Computed values

SbGaPAs (space group #160); r²SCAN; ΔEf -0.02 eV atom⁻¹
Al4P2AsSb (space group Pmm2); GGA-PBEsol; ΔEf -0.38 eV atom⁻¹
TaW2Ti (space group Imm2); DFT-LDA; ΔEf -0.09 eV atom⁻¹
PdSi2 (space group #58); TM; ΔEf -0.27 eV atom⁻¹
SnHfO3 (space group #160); DFT-LDA; ΔEf -2.89 eV atom⁻¹
NaCd2InSe3S (space group #8); r²SCAN; ΔEf -0.89 eV atom⁻¹
PdAg (space group #51); HSE (remark: doubtful: it includes the strain energy of another functional's geometry); ΔEf -0.09 eV atom⁻¹
Heusler FeCo2Ge (space group Fm-3m); r²SCAN; ΔEf -0.22 eV atom⁻¹ [lab value: formation enthalpy -46 kJ/mol, or -0.12 eV per atom (give or take 0.022, at 298 K, by direct synthesis calorimetry)]
Na2MoOF5 (space group #107); r²SCAN; ΔEf -2.72 eV atom⁻¹
Ir3Si (space group #123); HSE; ΔEf -0.22 eV atom⁻¹ [lab value: Ir3Si (I4/mcm): formation enthalpy -36.7 kcal/mol (298 K)]
TaMoPtNi (space group #47); PET-OMat-S (machine-learned potential); ΔEf -0.32 eV atom⁻¹
Ag2InScSe3S (space group P1); r2SCAN+SOC (remark: doubtful: it includes the strain energy of another functional's geometry); ΔEf -0.86 eV atom⁻¹